HSE06+D3(BJ) gives silicon monosulfide (Cmc21, No. 36) (under uniaxial strain of +0.75% in the [100] direction) a volume per atom of 21 Å³ per atom.
OFR2 gives manganese tetraboride (Immm, No. 71) (ε_biax = +1.5% in the (001) plane) a magnetization M of 0.1 μB per atom.
PET-OMAD-S (machine-learned potential) predicts that Cd3PbTe4 (R3m, No. 160) (remark: without LO-TO splitting) has a highest-frequency Γ mode without LO–TO splitting of 152 cm⁻¹.
HSE06 gives CoTi2 (I4/mmm, No. 139) (under uniaxial strain of +2.4% in the [110] direction) a calculated bandgap of 0.0 eV. In the lab, unstrained CoTi2 (Fd-3m) shows a band gap of 0 eV (a metal, no gap).
PET-OMat-S (machine-learned potential) predicts that FeNiAu2 (P4mm) has an elastic stiffness constant C44 of 39.50 GPa, a Poisson's ratio from the Hill-averaged bulk and shear moduli of 0.404, a longitudinal wave velocity of the polycrystalline aggregate of 3.587 km/s, a v_t (polycrystal) of 1.443 km/s and a Debye temperature derived from elastic moduli of 198.5 K.
MACE-MPA-0 (machine-learned potential) gives AuFe4Mo (F-43m, No. 216) (ε_biax = -1% in the (001) plane) a strain energy of 2.447 meV atom⁻¹ and an average in-plane stress (tensile positive) of -3.140 GPa.
SCAN gives BaIrRhSn2 (P4/nmm, No. 129) a volume per atom of 23 Å³ per atom.
PBE0 gives MgSnO3 (P4mm) a calculated E_g (direct) of 3.642 eV.
r2SCAN+D3(BJ) predicts that C10H10Cl2HgN6O2 (P-1, No. 2) (pressure: 3 GPa) has an a-axis lattice constant of 3.575 angstrom, a lattice constant b of 6.102 angstrom, a c of 14.16 angstrom, a crystallographic density D_x of 2.898 g/cm^3, a mean NN distance of 1.271 angstrom and a shortest H–neighbor distance in the first coordination shell of 1.012 angstrom. Experiment gives C10H10Cl2HgN6O2 (P-1) a = 3.845, b = 6.417, c = 14.854 Å (single crystal, 298 K, single-crystal X-ray diffraction, on the paper's own axes).
MACE-MPA-0 (machine-learned potential) predicts that AgCa2GaTe4 (I-42m, No. 121) has a volume per atom of 39 Å³ per atom.
SCAN+rVV10 gives AsBiK6 (P-6m2, No. 187) a volume per atom of 40 Å³ per atom.
r²SCAN predicts that PdSn (Pnma, No. 62) has a longest Sn–neighbour distance in the first coordination sphere of 2.820 angstrom.